Computed values

| compound | symmetry | theory | remark | result | experiment |
|---|---|---|---|---|---|
| SrCdAsH | P4/nmm | DFT-r2SCAN | - | density 5.49 g/cm³; energy above competing phases 37 meV/atom; cohesive energy 2.75 eV/atom | - |
| Y3Ni2Rh2Pb13 | P4_232 | DFT-r2SCAN | - | formation energy -0.23 eV per atom | - |
| Hf2ReRh | Fm-3m | DFT-PBEsol | - | phonon-limited resistivity at 300 K along the best direction 8.92 μΩ cm; ratio of the highest to the lowest resistivity by direction 1.00; phonon-limited resistivity at 77 K by Ziman's formula 1.32 μΩ cm; rise of the phonon-limited resistivity with temperature at 300 K 0.36 % per K; Drude lifetime of the electrons at 300 K 51.1 fs; plasma energy in PBEsol 3.28 eV | - |
| PtGeTe | Pca2_1 | r2SCAN+rVV10 | - | hole mass in the heaviest direction 0.45 mₑ; holes' distance to the next band at their edge 0.73 eV; electrons' least distance to the next band, among the states near their edge 0.18 eV; holes' least distance to the next band, among the states near their edge 0.43 eV; greatest mass of either carrier in any direction 0.80 mₑ | - |
| LiAu2P | I4_1/amd | r2SCAN+rVV10 | without LO-TO splitting | highest zone-center phonon frequency 446 cm⁻¹ | - |
| Cu3Ga3Se4Br4 | I222 | r2SCAN+D4 | - | density-of-states mass of the electrons 0.22 mₑ; electrons' least distance to the next band, among the states near their edge 1.21 eV; electron mass in the lightest direction 0.21 mₑ; electron mass in the heaviest direction 0.27 mₑ; electrons' distance to the next band at their edge 1.31 eV; density-of-states mass of the holes 2.33 mₑ | - |
| Ho3In5 | Cmcm | DFT-r2SCAN | - | density 8.78 g/cm³; energy above competing phases -22 meV/atom; states at Fermi level 0.45 per eV per atom | - |
| Rb4OF2 | I4/mmm | DFT-r2SCAN | - | volume 22.9 Å³ per atom | - |
| CsCl-type ScCd | - | r2SCAN+rVV10 | - | formation energy -0.33 eV per atom | - |
| Tl2Bi2SnO6 | P-3 | DFT-r2SCAN | - | electronic permittivity 5.18 | - |
| AgPbScS3 | Imm2 | DFT-r2SCAN | - | static dielectric constant 33.1 | - |
| monazite-type LaAsO4 | P2_1/c | DFT-r2SCAN | - | volume 13.9 Å³ per atom | - |
| Ga4SbAs2P | I-42m | DFT-HSE06 | - | calculated least direct gap 1.26 eV; density 5.11 g/cm³; energy above competing phases 24 meV/atom | - |
| RhPb | P6/mmm | DFT-r2SCAN | - | formation energy -0.15 eV per atom | formation enthalpy = -33 kJ/mol (high-temperature direct synthesis calorimetry) |
| LaYRh6H2 | Fm-3m | DFT-PBEsol | - | logarithmic mean energy of the phonons that couple 19.9 meV; London penetration depth without defects 43 nm; coherence length without defects 961 nm; spread of the superconducting gap over the Fermi surface 121 %; product of λ and the phonons' mean square energy 319 meV² | - |
| La2O2Te | I4/mmm | DFT-r2SCAN | without LO-TO splitting | highest zone-center phonon frequency 416 cm⁻¹ | - |
| RbB2F7 | C2 | r2SCAN+rVV10 | - | density 2.65 g/cm³; cohesive energy 5.12 eV/atom | - |
| Cs3VTe2S2 | Fmm2 | DFT-HSE06 | - | calculated band gap 1.99 eV | - |
| Li2ZnSe2 | P2/m | DFT-r2SCAN | - | static dielectric constant 21.2 | - |
| WMoO6 | P4mm | DFT-HSE06 | - | calculated band gap 0.87 eV | - |
| YNi2Zn | Fm-3m | DFT-r2SCAN | - | net magnetic moment 0.00 μB per atom | - |
| NaPbOBr | P4/nmm | r2SCAN+rVV10 | - | density 5.72 g/cm³; cohesive energy 3.63 eV/atom | - |
| BaNbS3 | P6_3/mmc | DFT-r2SCAN | - | volume 23.7 Å³ per atom | - |
| K3InSbAs | Pmc2_1 | HSE06 with spin-orbit coupling | - | share of the conduction edge's spins on one axis in HSE06 98 %; spin splitting at the conduction edge in HSE06 0.000 meV; band gap with spin-orbit coupling in HSE06 0.37 eV; share of the valence edge's spins on one axis in HSE06 98 %; spin splitting at the valence edge in HSE06 0.000 meV; Rashba coefficient of the conduction edge in HSE06 0.29 eV Å | - |